orthorhombic CaAg5Al7 in No. 44, (110) surface by DFT-r2SCAN → E_surf 0.98 J/m²
orthorhombic Gd3GaO6 in No. 36 by an estimate of Ce³⁺'s light (r²SCAN+U ΔSCF and a learned potential's force constants) → estimated Ce³⁺ Stokes shift 0.46 eV, estimated bandwidth of each component of the Ce³⁺ emission doublet at 300 K 284 meV
cubic ScPdAs in No. 216 by DFT-r2SCAN → crystallographic density Dx 6.64 g/cm³, decomposition energy ΔEd (compound minus competing phases) 70 meV per atom, atomization energy per atom 4.80 eV atom⁻¹
monoclinic Na2Bi2Ti3O10 in No. 7, (010) surface, against: CdTe by HSE06, as a correction to r²SCAN+rVV10 (remark: a learned potential puts a cut that couldn't be used 0.40 J/m² lower) → E_vac − E_VBM (HSE06) 6.67 eV, electron affinity χ calculated with HSE06 2.64 eV